1. Fe$_2$Ga$_2$O$_5$ [P$\bar{3}$m1, No. 164], AFM stacking of FM (11$\bar{2}$0) layers: r2SCAN+rVV10 average volume per atom 10.9 Å3/atom
2. CdSc$_2$SnO$_6$ [R3, No. 146], +1% axial strain along [0001] at fixed cross-section: HSE06+BSE reflectance (589 nm) 14.28 %, n(589 nm) 2.215
3. PdCu$_5$ [P$\bar{6}$2m, No. 189]: r2SCAN meta-GGA single-crystal elastic constant C33 271.8 GPa, single-crystal elastic constant C44 40.81 GPa, ν$_{VRH}$ 0.370, longitudinal sound speed in the polycrystalline material 4.851 km/s, transverse acoustic velocity v$_T$ in polycrystalline form 2.203 km/s, Θ$_D$ (elastic) 322.0 K
4. gamma′-trinickel aluminide, ε$_{biax}$ = -1% in the (001) plane: DFT (PBEsol) density of states N(E) averaged over approximately E$_F$ ± 0.2 eV 0.903 states/eV per atom, average electron speed at the Fermi level 2.383 10⁵ m/s, spin polarisation of the electronic states near the Fermi level -36.23 %, highest spin moment of any atom 0.248 μB, strain-induced change in total energy 1.687 meV atom⁻¹, direction-averaged in-plane stress σ$_{ip}$ (positive for tension) -2.468 GPa [measured: unstrained Ni3Al (cubic Cu3Au type (L1_2), Pm-3m): ordered moment = 0.075 μB (for Ni, magnetisation)]
5. La3LuIn4 [P4/mmm]: PET-OMat-S (machine-learned potential) G$_{Hill}$ 17.13 GPa, E$_{VRH}$ 46.04 GPa, single-crystal elastic constant C11 53.84 GPa, single-crystal elastic constant C12 47.64 GPa, single-crystal elastic constant C13 43.93 GPa, single-crystal elastic constant C33 64.89 GPa
6. CaC$_2$ (calcium carbide) [I4/mmm, No. 139]: AM05 calculated E$_{gap}$ 1.08 eV
7. SiO$_2$ (silica) [P1, No. 1], +2% uniaxial deformation along [100]: HSE06 hybrid DFT distance from Si to its farthest first-shell neighbor 1.636 Å, mean transverse strain ε$_{trans}$ -0.419 %
8. BaGe$_3$S$_4$ [Cmmm, No. 65]: HSEsol calculated E$_{gap}$ 0.76 eV
9. Sr$_2$Cr$_2$O$_5$ [Pmmm, No. 47], fixed Sr$_2$Ti$_2$O$_5$ cell: optPBE-vdW density of states N(E) averaged over approximately E$_F$ ± 0.2 eV 0.683 states/eV per atom, spin polarisation of the electronic states near the Fermi level 86.50 %, highest spin moment of any atom 2.535 μB
10. MnFeCo2Pd4 [Pmm2]: DFT (PBEsol) total magnetic moment per atom 1.42 μ_B/atom
11. Ca$_4$PbBi$_2$O$_2$ [Pmm2, No. 25]: LAK electron effective mass 0.23 m_0
12. La$_5$Ga$_2$Sn [I4/mcm, No. 140]: r2SCAN meta-GGA density of states N(E) averaged over approximately E$_F$ ± 0.4 eV 0.973 states/eV per atom
13. Ni2In-type Mn$_2$Sn, AFM stacking of FM (11$\bar{2}$0) layers: r2SCAN meta-GGA total magnetic moment per atom 0.00 μ_B/atom [measured: Mn2Sn (P63/mmc): saturation moment per atom = 0.9 μB]
14. SnTiSe$_4$ [C2/m, No. 12]: DFT-LDA calculated E$_{gap}$ 0.00 eV
15. FePtPdCo [I$\bar{4}$m2, No. 119]: SOGGA total magnetic moment per atom 1.38 μ_B/atom
16. B2 MgY [Pm-3m]: DFT-LDA density of states N(E) averaged over approximately E$_F$ ± 0.2 eV 1.200 states/eV per atom, average electron speed at the Fermi level 2.879 10⁵ m/s